First-principles data

KAlSTe [I212121, no. 24], in the unit cell of AgAlSTe | DFT (PBEsol) | mean electron effective mass: 0.42 m_e
C3H4I2O2 [P21/c, no. 14], 0.5 GPa | rVV10 | hole mass (harmonic mean over directions): 1.783 m_e
C4HN5 [P21/c, no. 14], (010) in-plane biaxial strain of +2.4%, no out-of-plane cell relaxation | HSE06+D3(BJ) | computed smallest direct gap: 5.314 eV
CoPd3 [P4/nmm, no. 129], in the unit cell of CoNi3 | hybrid DFT (HSE06) | net magnetic moment: 0.75 μB/atom; vs experiment: unstrained CoPd3 (alloy, Fm-3m): saturation moment per atom 0.85 μB (magnetic induction)
Fe2Pt [C2/m, no. 12], 9 GPa | DFT (r2SCAN) | density of states within about 0.2 eV of the Fermi level: 0.615 states/eV per atom | spin polarisation near the Fermi level: -54.95 % | largest spin moment on one atom: 3.006 μB
InGaAlP3 [P3m1, no. 156] | DFT (PBEsol) | hole mass (harmonic mean over directions): 0.248 m_e | shear modulus (Hill average): 41.59 GPa | Young's modulus (Hill average): 105.9 GPa | elastic constant C11: 140.6 GPa | elastic constant C12: 49.58 GPa
Zr3Te4 [R-3m, no. 166] | rev-vdW-DF2 | formation energy: -0.70 eV/atom
InGaAsSb [P4/mmm, no. 123], 1.5 GPa | DFT (LDA) | density of states within about 0.2 eV of the Fermi level: 0.515 states/eV per atom | mean Fermi velocity: 8.692 10⁵ m/s
Sc2TaNbO8 [Pnc2, no. 30] | MACE-MPA-0 (machine-learned potential) | volume: 11.9 Å³/atom
ScHf3C2O2 [P3m1, no. 156] | MACE-MPA-0 (machine-learned potential) | lowest optical phonon at the zone centre (negative if imaginary): 33.60 cm⁻¹
Ni2CrSe4 [P-42m, no. 111] | rev-vdW-DF2 | density of states within about 0.2 eV of the Fermi level: 1.094 states/eV per atom
InGaAlTe4 [P-4, no. 81], ordered, space group P-4, 67% unlike pairs | HSEsol (remark: doubtful: it includes the strain energy of another functional's geometry) | energy relative to the I-4 order: 15.30 meV/atom
Pb3Si3N8 [P-6] | DFT (PBEsol) | lowest optical phonon at the zone centre (negative if imaginary): -203.4 cm⁻¹
HfTiV2N4 [Pmm2], -1.6% uniaxial strain along [001] | DFT (r2SCAN) | computed band gap: 0.00 eV
HfZr3O8 [P-4m2] | DFT (PBEsol) | mean electron effective mass: 0.81 m_e
Ni7Ag [Fmm2] | DFT (PBEsol) | formation energy: 0.16 eV/atom
Sc8Pt4Cu2ZnCd [P2/m, no. 10], under biaxial strain of -0.8% in the (001) plane | HISS | computed band gap: 0.00 eV
Sc4Ag2CuAl [R-3m, no. 166] | hybrid DFT (HSE06) | formation energy: -0.34 eV/atom
MgTi3N [Pm-3m, no. 221] | DFT (r2SCAN) | lattice constant a: 4.183 Å | density: 4.127 g/cm³ | mean distance to the nearest neighbour: 2.265 Å
Ru2CoAl3 [P4/mmm, no. 123] | DFT (PBEsol) | elastic constant C33: 340.9 GPa | elastic constant C44: 131.7 GPa | Poisson's ratio (Hill average): 0.269 | longitudinal speed of sound in a polycrystal: 6.930 km/s | transverse speed of sound in a polycrystal: 3.895 km/s | elastic Debye temperature: 554.4 K
L12 Pt3Ag [Pm-3m, no. 221], uniaxial strain ε = -0.5% along [110] | DFT (LDA) (remark: doubtful) | density of states within about 0.2 eV of the Fermi level: 0.948 states/eV per atom
Ti2Ta2CoAl7 [Imm2, no. 44], under biaxial strain of -0.5% in the (001) plane | PET-OMat-S (machine-learned potential) | energy relative to the unstrained cell: 0.487 meV/atom | mean in-plane stress, positive in tension: -1.073 GPa
TaRh [Pm-3m, no. 221], in the unit cell of ScRh | hybrid DFT (HSE06) | density of states within about 0.2 eV of the Fermi level: 1.048 states/eV per atom | mean Fermi velocity: 5.473 10⁵ m/s
C14H4Se12 [P21, no. 4], in the unit cell of C14H4S12 | HSE06+D3 | computed smallest direct gap: 1.737 eV | hole mass (harmonic mean over directions): 0.910 m_e